First-principles data

compound	space group	functional	energy of formation [eV per atom]	measured
Cd$_2$SrP$_2$	P$\bar{3}$m1	r2SCANh	-0.77	-
CaCd2	P63/mmc	r2SCAN	-0.37	-
VAl$_2$Li$_3$O$_6$	C2/m	r2SCAN+U	-2.83	-
PbIr2S4	Fd-3m	r2SCAN	-0.42	-
UAsN	P4/nmm	r2SCAN+rVV10	-1.31	-
AgTi$_2$	I4/mmm	r2SCAN	-0.04	formation enthalpy -6.901 kJ/mol (powder, direct synthesis calorimetry)
WTa$_5$Se$_3$	Pmmn	r2SCAN+rVV10	-0.48	-
LaBi2I4Br	P21/m	r2SCAN+rVV10	-1.12	-
RhThAs	P6$_3$mc	PBE	-1.18	-
Ga$_2$VTi$_5$	Fmmm	PBEsol	-0.31	-
NiCs$_2$SbAs	Ama2	r2SCAN	-0.51	-
β-lead dioxide	P4$_2$/mnm	r2SCAN+rVV10	-1.02	formation enthalpy -276.6 kJ/mol (β, tetragonal, 298 K)
TiZr$_2$N	Cmcm	r2SCAN	-0.95	-
Li2VSiO5	P4/nmm	r2SCAN+U	-2.72	-
Fe$_2$KF$_7$	I4/mmm	PBE	-2.27	-
Cs2RbTlBr6	Fm-3m	r2SCAN+rVV10	-1.45	-
Ag$_3$CrZr$_2$	Cm	PBE	0.20	-
LiMnSe2	P3m1	r2SCAN	-0.84	-
K2MgCrF6	P4/mmm	r2SCAN+U	-3.22	-
MnCaGe	Amm2	r2SCAN	-0.56	-
ZnCuLi$_4$O$_4$	Pmm2	r2SCAN	-1.63	-
HgPbCs$_2$F$_6$	Fm$\bar{3}$m	r2SCAN	-2.45	-
MnCsIO$_6$	P312	r2SCAN	-1.24	-
CrAlNa$_2$O$_4$	P2/m	r2SCAN+U	-2.56	-
Pt$_5$Zr$_2$HfSc$_2$	Cmcm	r2SCAN	-1.24	-
ordered Hf$_{0.5}$Zr$_{0.5}$Co$_2$	F$\bar{4}$3m	r2SCAN	-0.24	-
RbBaMg3As3	P4/nmm	r2SCAN+rVV10	-1.00	-
Co$_2$LiH$_2$	P$\bar{3}$m1	r2SCAN	-0.10	-
Tl$_4$RbCl$_5$	P2$_1$	r2SCAN	-1.35	-
YBS$_3$	P2$_1$	r2SCANh	-1.38	-
Tl$_5$Mg$_4$Tm	P4/m	r2SCAN	-0.12	-
TaZrN$_2$	P6$_3$/mmc	r2SCAN	-1.51	-